Simulation summary

r²SCAN+rVV10 run on F₂O₂PdSi (No. 63) finished: E_f = -2.26 eV/atom
r²SCAN+rVV10 run on Rb2O (P42/mnm) finished: magnetization M = 0.00 μB/atom
DFT (PBE) run on LuTaRu2Ge2 (P-62m) finished: volume per atom = 16.6 Å^3/atom
DFT (PBE) run on BH₃O₃ (No. 175) finished: volume per atom = 13.2 Å^3/atom; vs lab value: BH3O3 (P32): volume 9.79 Å³/atom (297 K, diffraction)
r²SCAN+rVV10 run on CsSc2F7 (Cmcm) finished: volume per atom = 18.1 Å^3/atom
r²SCAN+U run on Na7V2F11 (C2/m) finished: mass density = 2.94 g cm⁻³, energy above the convex hull of competing phases = 88 meV/atom
r2SCAN meta-GGA run on intermetallic Mn₂Co₄BeZn (No. 123) finished: maximum local magnetic moment = 3.16 Bohr magnetons, saturation magnetisation μ_0M_s = 1.38 T, spin polarization ratio at the Fermi energy (absolute value) = 61 %, energy of the lowest non-ferromagnetic order relative to the ferromagnetic state = 24 meV per magnetic atom
r²SCAN+rVV10 run on ScSn₂F₇ (scandium tin fluoride) (No. 63) finished: volume per atom = 17.8 Å^3/atom